formula; symmetry; case; method; remark; result; experimental value
NbTaO5; Pmc21; biaxially strained by -2.25% in the (001) plane; PBE0@PBE; -; calculated energy band gap 5.42 eV; -
rutile-type RuO2; -; -; PET-MAD-S 1.6 (machine-learned potential); -; lowest q = 0 optical phonon frequency ν_opt (minus sign if imaginary) 170.8 cm^-1; -
Pb4As; I4/mmm; -; DFT-PBEsol; -; cell volume per atom 27.9 A^3/atom; -
Re2NbMo; C2/m; -; DFT-r2SCAN; -; average Mo-site bond length (8 nearest neighbors) 2.730 Å; -
SnZrSr2O6; P4/mmm; -; MACE-MPA-0 (machine-learned potential); -; cell volume per atom 14.3 A^3/atom; -
SnSiGe2O8; C2/c; -; DFT-r2SCAN; -; conduction-band effective mass 0.28 mₑ; -
Ga2InScO6; Cm; -; DFT-PBE; -; formation enthalpy -2.11 eV/atom; -
SnZr2HfO8; Amm2; shear strain of +4.5% between the [001] and [100] directions; PET-OMat-S (machine-learned potential); -; "elastic strain energy -0.800 meV per atom; τ_shear 0.133 GPa"; -
B8 MgTe; -; (10-10)-plane biaxial strain: +2%, cell clamped out of plane; DFT-PBEsol; doubtful; reciprocal of the direction-averaged inverse hole effective mass 0.301 mₑ; -
AgLiS; F-43m; -; PBE+D3(BJ); without LO-TO splitting; top zone-centre optical mode 279 cm^-1; -
CdZnS2; P3m1; +1.2% biaxial strain in the (10-10) plane; mBJ; -; reciprocal of the direction-averaged inverse hole effective mass 0.849 mₑ; -
Sn2SSe3; P3m1; -; DFT-HSE06; -; calculated energy band gap 1.18 eV; -
CdPbH4; P4/mmm; at a pressure of 4 GPa; DFT-PBE; -; "a-axis lattice constant 3.680 Å; unit-cell edge length c 5.274 Å; D_calc 7.526 g/cm^3; mean NN distance 2.228 Å; minimum distance from H to its nearest neighbors 2.210 Å; largest H–ligand distance in the first coordination shell 2.824 Å"; -
HfSiC2; P3m1; -1% uniaxial strain along [0001]; DFT-PBEsol; -; cell volume per atom 12.9 A^3/atom; -
IrHfCaSrO6; I-4; ε_[100] = +2.25%, uniaxial; DFT-PBEsol; -; "near-Fermi-level density of states (DOS, window half-width ≈ 0.2 eV) 0.455 states/eV per atom; spin polarization P close to the Fermi level -44.91 %; maximum atom-resolved spin moment 0.503 μ_B; elastic strain energy 3.060 meV per atom; σ (uniaxial, tension positive) 3.615 GPa"; -
MnCrEu2Sb4; Imm2; -; DFT-PBEsol; -; maximum atom-resolved spin moment 6.686 μ_B; -
HfC; P63/mmc; -; DFT-PBE; -; formation enthalpy -0.75 eV/atom; HfC (Fm-3m): formation enthalpy = -218.8 kJ/mol
rhombohedral Bi2Se3; R-3m; -; DFT (LDA); doubtful: the gap is so narrow that the bands may be crossed or inverted; calculated energy band gap 0.04 eV; band gap = 0.3 eV (rhombohedral, single crystal)
Ga3NSb2; Imm2; -; DFT-PBE; -; lowest q = 0 optical phonon frequency ν_opt (minus sign if imaginary) 49.76 cm^-1; -
AlGaN2; P3m1; ε_[0001] = +2%, uniaxial; DFT-PBEsol; -; calculated energy band gap 2.65 eV; -
AlGa2ScN4; Pm; -; DFT (LDA); -; conduction-band effective mass 0.28 mₑ; -
T-NbYO4; -; -; r²SCAN+rVV10; doubtful: it includes the strain energy of another functional's geometry; formation enthalpy -3.46 eV/atom; -
B1 SrS; -; -; DFT-r2SCAN; -; cell volume per atom 27.6 A^3/atom; volume = 27.26 Å³/atom (diffraction)
TiRb2Cl6; Fm-3m; in the unit cell of Rb2ZrCl6; DFT-PBE; -; "mean NN distance 2.665 Å; average Ti-site bond length (6 nearest neighbors) 2.367 Å"; -